PET-OMat-S (machine-learned potential) gives Ba2Sn3 (Immm) (+1.6% biaxial strain in the (010) plane, other dimensions held) an energy relative to the unstrained cell of 4.254 meV/atom and a mean in-plane stress, positive in tension of 1.111 GPa.
DFT (PBE) gives CoAgCu6 (No. 123) (under biaxial strain of -3% in the (001) plane, other dimensions fixed) a mean distance to the nearest neighbour of 2.504 Å, a shortest distance from Ag to its first shell of neighbours of 2.541 Å and a longest distance from Ag to its first shell of neighbours of 2.634 Å.
DFT (PBEsol) predicts that K3CuO2 (Pn-3m) (at 4 GPa) has a volume of 17 Å³ per atom.
r2SCAN meta-GGA predicts that PbCuTe2 (No. 123) has a density of 7.760 g/cm³, a mean distance to the nearest neighbour of 2.978 Å, a lattice constant a of 4.347 Å, a lattice constant c of 5.956 Å and a mean distance from the Te site to its 6 nearest neighbours of 3.042 Å.
DFT (PBE) gives rhombohedral Sb (R-3m) (-1% biaxial strain in the (0001) plane) a lowest optical phonon at the zone centre (negative if imaginary) of 112.7 cm⁻¹.
PET-MAD-S 1.6 (machine-learned potential) gives HgTe2I (Pmma) a volume of 35 Å³ per atom.
optB88-vdW predicts that CaCu5-type YCu5 (P6/mmm) (-0.5% biaxial strain in the (0001) plane) has a volume of 15 Å³ per atom. Experiment gives unstrained YCu5 (P6/mmm) a volume of 14.81 Å³/atom (diffraction).
MACE-MPA-0 (machine-learned potential) gives CuZnCr4O8 (I-4m2) (+2.4% biaxial strain in the (100) plane) (remark: doubtful) an energy relative to the unstrained cell of 9.175 meV/atom and a mean in-plane stress, positive in tension of 5.786 GPa.
DFT (PBEsol) predicts that W3GaC (No. 221) has a density of states within about 0.2 eV of the Fermi level of 0.532 states/eV per atom, a shear modulus (Hill average) of 114.5 GPa, a Young's modulus (Hill average) of 302.1 GPa, an elastic constant C11 of 559.6 GPa, an elastic constant C12 of 139.4 GPa and an elastic constant C44 of 74.34 GPa.
DFT (PBE) gives NbP (Fm-3m) a volume of 16 Å³ per atom.
DFT (PBE) gives TmFeGe (Pmc21) a lattice constant a of 3.872 Å, a lattice constant b of 7.988 Å and a lattice constant c of 6.936 Å.
PET-OMat-S (machine-learned potential) gives Co2Ni3Si10 (R-3m) a lowest optical phonon at the zone centre (negative if imaginary) of 58.85 cm⁻¹.